Calculated properties

rock-salt YN | r2SCAN+rVV10 | calculated smallest direct gap: 0.941 eV; vs lab value: smallest direct gap 1.45 eV (powder, optical absorption edge)
MgMoO₄ (I4₁/amd) | MS1 (remark: doubtful: it includes the strain energy of another functional's geometry) | formation energy: -2.3 eV per atom; vs lab value: MgMoO4 (C2/m): formation enthalpy -1400.1 kJ/mol (298 K)